Calculated properties

With PET-OMat-S (machine-learned potential), we obtain for tetragonal CdHg3SeTe3 (P4/mmm) an elastic constant C44 of 15.16 GPa. Calculations on HgCd4S5 (R3m) with Stillinger-Weber (force field) yield an elastic constant C44 of 34.49 GPa, a Poisson's ratio (Hill average) of 0.249, a longitudinal speed of sound in a polycrystal of 4.565 km/s, a transverse speed of sound in a polycrystal of 2.638 km/s and an elastic Debye temperature of 298.6 K. Calculations on rhombohedral In3Ga2N5 (R3m) with PET-OMAD-S (machine-learned potential) yield an elastic constant C44 of 52.90 GPa. With PBEsol, we obtain for rock-salt VN (Fm-3m) an elastic constant C44 of 130.2 GPa, a Poisson's ratio (Hill average) of 0.285, a longitudinal speed of sound in a polycrystal of 9.502 km/s, a transverse speed of sound in a polycrystal of 5.208 km/s and an elastic Debye temperature of 848.2 K. As measured, it has a Debye temperature of 420 K (calorimetric). As measured, VN (Fm-3m) has a C44 of 133 GPa (film, line-focus acoustic microscopy) and a Poisson's ratio of 0.256 (film, VRH average of measured elastic constants).